DFT results

CdAlSbTe (R3m); HSE06; computed least direct gap: 1.70 eV; density: 5.05 g/cm³; energy above competing phases: 21 meV/atom
ScRb3Cl6 (Fm-3m, no. 225); HSE06; computed least direct gap: 5.73 eV; computed band gap with spin-orbit coupling: 5.71 eV
MnBa2O4 (I4/mmm, no. 139); r2SCAN; computed least direct gap: 0.74 eV
VYO3 (Pnma, no. 62); r2SCAN+U; computed least direct gap: 1.00 eV; vs measured: band gap = 1.7 eV (perovskite, single crystal, RIXS at O K edge)
Te4O9 (R-3, no. 148); HSE06; computed least direct gap: 3.76 eV
K2SnAs2S6 (P-3); HSE06; computed least direct gap: 2.24 eV
C14H9N2Cl (P21, no. 4); HSE06; computed least direct gap: 3.38 eV
Sr3BO3P (P63/mmc, no. 194); HSE06; computed least direct gap: 3.16 eV
GaCa2GeN (P21/m, no. 11); HSE06; computed least direct gap: 1.29 eV
MgAg2GeS4 (I-4, no. 82); HSE06; computed least direct gap: 2.45 eV; computed band gap with spin-orbit coupling: 2.44 eV
SnZrO4 (P2/c, no. 13); HSE06; computed least direct gap: 5.41 eV
ZnCu2GeTeS3 (Cm, no. 8); HSE06; computed least direct gap: 1.17 eV; computed band gap with spin-orbit coupling: 1.15 eV